First-principles data

zinc-blende aluminium nitride (110) surface, 6.2 Å thick film / r²SCAN / calculated electronic band gap: 3.0 eV; vs experimental value: bulk AlN (zinc blende, F-43m): band gap = 5.34 eV (indirect)
Hf (hafnium metal), (10-10)-oriented film, thickness ≈ 11 Å, W substituted for the outermost Hf / GGA-PBE / work function Φ: 4.6 eV
4H-tin(IV) sulfide / DFT-LDA / calculated electronic band gap: 0.9 eV; vs experimental value: band gap = 2.22 eV (4-layer polytype, optical absorption)
CHfN4Ti4 (#160), selenium incorporated on the nitrogen sublattice (site 2 of 4), Se doping level: 25% / GGA-PBE / N(E) within ~0.4 eV of EF: 0.436 states/eV per atom
Co-Cu compound CoCu (#187), (11-20) surface, 4.9 Å thick film / GGA-PBEsol / work function Φ: 4.5 eV
hexagonal WO3 (P6/mmm) / GGA-PBE / stiffness matrix element C44: 61.32 GPa
PbZnSSe (P3m1), (11-20) surface, 5.9 Å film / GGA-PBEsol (remark: doubtful: the cells may differ in a second way, such as a distortion that only some of them made, so their differences needn't come from the stated change) / electron affinity χ: 3.6 eV
BInSc3 (#166) / PW91 (remark: doubtful) / N(E) within ~0.4 eV of EF: 0.830 states/eV per atom
ordered CuBr0.5Cl0.5 (#115) / GGA-PBEsol / incompressibility: 58 GPa
ZnSb2 (Pa-3) / r2SCAN+D4 / N(E) within ~0.4 eV of EF: 0.504 states/eV per atom
ilmenite zinc tin trioxide, indium incorporated on the tin sublattice, 1 out of 8 / GGA-PBE / lattice constant a: 5.384 Å / lattice parameter c: 14.28 Å / average bond length at the dopant site (6 nearest neighbors): 2.204 Å / ΔV/V (per-atom volumes): 0.077 %
TeSe3 (Im-3m) / GGA-PBEsol / N(E) within ~0.4 eV of EF: 0.507 states/eV per atom